Computed values

formula; symmetry; system; method; remark; result; experiment
orthorhombic NbRuB; Pmma; (101) face; r2SCAN; -; surface formation energy 3.19 J m-2; -
Na2MnO3; C2/m; -; r2SCAN+rVV10; -; formation energy per atom -2.04 eV atom⁻¹; -
La8ZrTi7Sb8O48; P312; -; HSE06; -; "calculated fundamental gap including spin–orbit effects 4.74 eV; ρ_calc 5.54 g/cm^3; decomposition energy (negative if stable) 7 meV atom⁻¹"; -
orthorhombic HoSeBr; Pmmn; -; r2SCAN+D4; 4f moments left out; net spin moment 0.00 μB/atom; -
hexagonal ScTaN2; P6_3/mmc; -; r2SCAN; -; net spin moment 0.00 μB/atom; -
orthorhombic BaCu3O4; Cmmm; (001) face; r2SCAN; on (001), next to Cu and O; dissociative chemisorption energy of H2 with fragments on neighbouring sites at the r²SCAN level 0.17 eV; -
β-LuAlB4; -; (221) face; r2SCAN+rVV10; -; work function Φ 4.16 eV; -
tetragonal MnCo4Ge6; I-42m; -; r2SCAN; -; bulk modulus 146 GPa; -
MnNbSe5; P21/m; -; r2SCAN; -; formation energy per atom -0.73 eV atom⁻¹; -
tetragonal Cd2AsBr; I-42d; -; HSE06; -; "calculated minimum direct band gap 1.46 eV; calculated fundamental gap including spin–orbit effects 1.37 eV"; -
trigonal RbAlMo2O8; P-3m1; -; r2SCAN+rVV10; -; "ρ_calc 3.69 g/cm^3; decomposition energy (negative if stable) -5 meV atom⁻¹; cohesive energy (E_coh) 5.72 eV atom⁻¹"; -
tetragonal NbRh; P4/mmm; (110) face; r2SCAN; -; work function Φ 4.37 eV; -
orthorhombic Dy2O2(CO3); Cmcm; ion: Cu, by: interstitial, directions: 1; a search for hops corrected in HSE06 (with a learned potential, which alone relaxed some or all structures); -; HSE06 migration barrier of interstitial Cu along the lowest-energy path 1.022 eV; -
orthorhombic Pd4ZnSi; Pmc2_1; -; r2SCAN; -; net spin moment 0.00 μB/atom; -
rock-salt ScSb; Fm-3m; (100) surface; r2SCAN+rVV10; -; surface formation energy 0.75 J m-2; -
tetragonal AgCd2AlTe4; I-42m; -; r2SCAN+rVV10; -; proportion of the equilibrium crystal habit covered by {001} faces 6.7 %; -
wurtzite HgSe; P6_3mc; -; HSE06+D3; -; "ρ_calc 8.23 g/cm^3; decomposition energy (negative if stable) 7 meV atom⁻¹"; HgSe (tiemannite, F-43m): density = 8.24 g/cm³ (calculated from X-ray cell)
rhombohedral ZnMn4S8; R-3m; (0001) face; r2SCAN; -; work function Φ 4.90 eV; -
orthorhombic Zr3SbN; Cmcm; -; r2SCAN; -; net spin moment 0.00 μB/atom; -
ReCd7In16Ge8As32; I-42m; -; r2SCAN+rVV10; -; net spin moment 0.00 μB/atom; -
hexagonal Ti5Sn3O; P6_3/mcm; -; r2SCAN; -; "ρ_calc 6.77 g/cm^3; decomposition energy (negative if stable) 15 meV atom⁻¹; cohesive energy (E_coh) 4.90 eV atom⁻¹; electronic DOS g(EF) 0.61 per eV per atom"; -
TaMnAl; Imma; -; r2SCAN; -; "ρ_calc 9.72 g/cm^3; decomposition energy (negative if stable) -23 meV atom⁻¹; cohesive energy (E_coh) 5.24 eV atom⁻¹; electronic DOS g(EF) 0.25 per eV per atom"; -
rhombohedral In3GaO6; R-3; -; DD-RSH-CAM with spin-orbit coupling; -; calculated band gap Eg 4.09 eV; -
cubic Gd3In5O12; Ia-3d; -; BEEF-vdW; -; "ρ_calc 7.02 g/cm^3; decomposition energy (negative if stable) 76 meV atom⁻¹"; -
monoclinic TaBeGa; C2/m; -; r2SCAN; -; formation energy per atom -0.35 eV atom⁻¹; -
B2 HfRu; -; -; the RPA on formation and cohesion (on r2SCAN's orbitals); -; "RPA-calculated E_form -0.84 eV atom⁻¹; E_coh (RPA) 7.30 eV atom⁻¹"; formation enthalpy = -184 kJ/mol (by calorimetry)
monoclinic C6O10N10F2; P2_1/c; (100) face; r2SCAN+rVV10; -; surface formation energy 0.13 J m-2; -
ErNiGe; Pnma; (010) surface; the study of adsorption in the RPA (on RPBE's orbitals and structures); -; RPA energy of atop CO relative to its most stable non-atop site 0.00 eV; -
monoclinic Ba2Mg(PO4)2; P2_1/c; -; r2SCAN; -; calculated band gap Eg 5.41 eV; -
monoclinic KAg2PrI6; C2; -; r2SCAN+rVV10; 4f moments left out; net spin moment 0.00 μB/atom; -
Na9ScMo6O24; R-3; -; HSE06; -; calculated minimum direct band gap 5.74 eV; -
ErAl2Si2; P-3m1; -; PBEsol; -; "modulus of rigidity 43 GPa; Young's modulus (Y) 110 GPa"; -